wurtzite AlP in P63mc was studied in GW (G0W0@PBE), where its theoretical Eg equals 2.80 eV. When AlP (F-43m) is measured, the band gap is 2.52 eV.
Sc3GaIn4N8 in P3m1, trigonal was studied in HSEsol, where its theoretical Eg equals 1.77 eV.
Within hybrid DFT (HSE06), SbB3N4 in Amm2, orthorhombic is found to have a theoretical Eg of 0.00 eV.
carborundum (SiC) in P3m1, trigonal was studied in DFT (r2SCAN), where its theoretical Eg equals 2.11 eV. As measured, SiC (8-layer polytype, P63mc) has a band gap of 2.8 eV (optical).
Within DFT (PBE), InAl2Ga3N3P3 in P31m, trigonal is found to have a theoretical Eg of 0.00 eV.
Within HSE06@PBE, Cd2GeSiO6 in R3, rhombohedral is found to have a theoretical Eg of 3.67 eV.
tetragonal hafnium dioxide (at 8 GPa) was studied in GW (G0W0@PBE), where its theoretical Eg equals 6.28 eV. Experimentally, HfO2 (phase not stated) at ambient pressure has a band gap of 5.68 eV.
ScLaB2O6 in R-3, rhombohedral (-0.75% axial strain in the [11-20] direction) was studied in PBE0, where its theoretical Eg equals 7.50 eV.
Sn5S3Se7 in Cm, monoclinic (+0.8% equibiaxial strain in (010)) was studied in PBE+D3(BJ), where its theoretical Eg equals 0.59 eV.
A 2D slab of SnZrS4 (in-plane uniaxial ε = +1.5%, ⊥ shortest lattice translation) was studied in HSE06@PBE, where its theoretical Eg equals 1.07 eV.
Within HSE06@PBE, NbTaO5 in Pmm2, orthorhombic (-1% axial strain in the [001] direction) is found to have a theoretical Eg of 3.83 eV.
Within RPBE, cubic lead zirconium oxide is found to have a theoretical Eg of 2.27 eV.
h-BN in P63/mmc (+1.8% shear strain between [1-100] and [11-20]) was studied in DFT (LDA), where its theoretical Eg equals 3.38 eV. Experiment gives unstrained BN (h-BN, P63/mmc) a band gap of 5.9 eV (approximate).
zinc silicon nitride (ZnSiN2) in P3m1, trigonal was studied in PBE+D3, where its theoretical Eg equals 0.69 eV.
ZrAl2PbO6 in R32, rhombohedral was studied in LAK, where its theoretical Eg equals 2.60 eV.
A 2D slab of ZrHf2S4Se2 was studied in DFT (PBE), where its theoretical Eg equals 0.91 eV.
Within PBE0@PBE, AlGa4As5 in I-4, tetragonal is found to have a theoretical Eg of 2.14 eV. In the lab, Al0.2Ga0.8As (alloy, F-43m) shows a band gap of 1.76 eV (film, low temperature, -400 mV bias, photocurrent onset).
A 2D slab of molybdenum(IV) selenide (MoSe2) (in-plane uniaxial ε = +1.2%, ⊥ shortest lattice translation) was studied in HSE06@PBE, where its theoretical Eg equals 1.86 eV.
Within GW (G0W0@PBE), AlInO3 in R32, rhombohedral (+2.25% axial strain in the [1-100] direction) is found to have a theoretical Eg of 4.09 eV.
PbGe3S4 in Pm, monoclinic was studied in DFT (PBEsol), where its theoretical Eg equals 0.78 eV.
Within DFT (PBEsol), Mn2Fe2N in Cmmm (-2.25% uniaxial strain along [001]) is found to have a theoretical Eg of 0.00 eV.
Pb3Si5 in Pmm2, orthorhombic (+1% axial strain in the [100] direction) was studied in DFT (PBEsol), where its theoretical Eg equals 0.00 eV.
Within DFT (PBE), a sheet of Hf3S4Se2 is found to have a theoretical Eg of 0.81 eV.
AlGa2In3Sb6 in Cm, monoclinic was studied in PBE+D3, where its theoretical Eg equals 0.00 eV.